DFT results

rVV10 gives Pt2Te3S (space group P-3m1) (remark: doubtful: the cell and its end members may not have kept one structure) a mixing energy relative to PtS2 and PtTe2 in the P-3m1 structure of 50.06 meV atom⁻¹. r2SCAN gives Zn4OTe2S (space group P-42m) a theoretical density of 5.504 g/cm3, an average nearest-neighbour interatomic distance of 2.248 angstrom, a cell parameter a of 5.592 angstrom, a c-axis length of 5.449 angstrom, an average distance from S to its 4 nearest neighbors of 2.409 angstrom and an average distance from Te to its 4 nearest neighbors of 2.594 angstrom. PBEsol predicts that LaScSe2 (space group R-3m) (in the unit cell of YScSe2) has a calculated energy gap of 0.00 eV. r2SCAN gives Ga3AlBSb5 (space group R3m) an average volume per atom of 26.8 Å³ per atom. r2SCAN predicts that HfAu4Si (space group Cmmm) has a formation energy per atom of -0.17 eV atom⁻¹. HSE06 predicts that CdZn2In2O6 (space group R3m) (at 10 gigapascals) has a cell parameter a of 3.385 angstrom, a c-axis length of 42.12 angstrom, a theoretical density of 6.781 g/cm3, an average nearest-neighbour interatomic distance of 2.003 angstrom, a shortest O nearest-neighbour distance of 1.903 angstrom and a distance from oxygen to the furthest atom in its first coordination sphere of 2.146 angstrom. LC-ωPBE gives SrZn3S4 (space group P4/mmm) a calculated energy gap of 5.42 eV. r2SCAN predicts that TaSi (space group I4_1md) (in the unit cell of TaAs) has a DOS within ~0.2 eV of E_F of 0.821 states/eV per atom and an average electron speed at the Fermi level of 2.384 10⁵ m/s. optB88-vdW predicts that SnSiO4 (space group I-4) (at 10 gigapascals) has an average volume per atom of 12.1 Å³ per atom. SevenNet-0 (machine-learned potential) predicts that Ag2SiTeO6 (space group R3) has a formation energy per atom of -1.21 eV atom⁻¹. PET-OMat-S (machine-learned potential) gives Mg2HgBN3 (space group P63/mmc) a minimum optical phonon frequency ω_min at the Γ point (imaginary modes negative) of 30.97 1/cm. HSE06 gives LiAg2NbSe2S2 (space group P2) a formation energy per atom of -0.80 eV atom⁻¹. vdW-DF2 predicts that NbVSe5 (space group Pnma) has a calculated energy gap of 0.00 eV. revTPSS gives PdSn2 (space group Fm-3m) (+1.5% uniaxial strain along [001]) a DOS within ~0.2 eV of E_F of 0.392 states/eV per atom, an average electron speed at the Fermi level of 9.538 10⁵ m/s, a strain energy of 0.604 meV atom⁻¹ and a uniaxial stress (tension positive) of 0.805 GPa. In the lab, unstrained PbTe (Fm-3m) shows a volume of 33.90 Å³/atom (diffraction). WC gives rock-salt PbTe (space group Fm-3m) (+2.25% uniaxial strain along [110]) an average volume per atom of 34.1 Å³ per atom. M05 predicts that 4H-GeC has a calculated lowest direct bandgap of 5.037 eV. PET-OMat-S (machine-learned potential) gives YPdRhGe2 (space group I-4m2) (remark: without LO-TO splitting) a top zone-centre optical mode of 255 1/cm. HSE06 predicts that SnPbCl2I2 (space group P-1) (remark: doubtful: it includes the strain energy of another functional's geometry) has a mixing energy relative to PbClI and SnClI in the C2/m structure of 0.713 meV atom⁻¹. r2SCAN gives Ta4AlGe (space group I422) a minimum optical phonon frequency ω_min at the Γ point (imaginary modes negative) of 97.16 1/cm. PBEsol gives MgIn2Te4 (space group P-42m) a calculated energy gap of 0.81 eV. r2SCAN+D3(BJ) gives ZrTiSe2Te2 (space group P3m1) (-1% uniaxial deformation along [11-20]) a minimum optical phonon frequency ω_min at the Γ point (imaginary modes negative) of 24.26 1/cm. HSEsol predicts that Ru3Pt (space group Pm-3m) (on the lattice of Fe3Pt) has a calculated energy gap of 0.00 eV. HSE06 gives AuBiOSe (space group Cmme) an average volume per atom of 19.5 Å³ per atom. PBEsol predicts that InGa2AlSbP3 (space group Pm) has a hole effective mass m_h* harmonically averaged over directions of 0.156 mₑ, an isotropic shear modulus μ (Hill approximation) of 37.57 GPa, a Young's modulus (Voigt–Reuss–Hill average) of 95.69 GPa, a highest Gamma-point phonon wavenumber of the calculated cell of 412.6 1/cm, a mixing energy relative to Ga3AlSbP3 and In3AlSbP3 in the Pm structure of -7.933 meV atom⁻¹ and a Poisson's ratio (Voigt–Reuss–Hill average) of 0.273. HSE06+D3(BJ) predicts that CuYTe2 (space group R3m) has a calculated lowest direct bandgap of 1.442 eV and a hole effective mass m_h* harmonically averaged over directions of 0.374 mₑ. MACE-MPA-0 (machine-learned potential) gives TaIr2Au (space group Immm) a highest Gamma-point phonon wavenumber of the calculated cell of 153.5 1/cm. HSE06 predicts that Cd2Zn3S4Se (space group I-4m2) (remark: without LO-TO splitting) has a top zone-centre optical mode of 318 1/cm. PET-MAD-S 1.6 (machine-learned potential) gives V2Al3 (space group P4/m) a formation energy per atom of -0.27 eV atom⁻¹. MS-PBEl predicts that RbLiCdO2 (space group P3m1) (remark: doubtful: the cell isn't fully relaxed) has a hole effective mass m_h* harmonically averaged over directions of 1.022 mₑ. LAK predicts that BaY3 (space group P4/mmm) (remark: doubtful: it includes the strain energy of another functional's geometry) has a formation energy per atom of 0.22 eV atom⁻¹. r2SCAN predicts that Cu3O (space group P-31m) (at 6 gigapascals) (remark: without LO-TO splitting) has a top zone-centre optical mode of 466 1/cm. When unstrained NbTe2 (C2/m) is measured, the volume is 26.20 Å³/atom (diffraction). r2SCAN+rVV10 predicts that 1T-NbTe2 (+0.75% uniaxial deformation along [11-20]) has an average volume per atom of 27.2 Å³ per atom.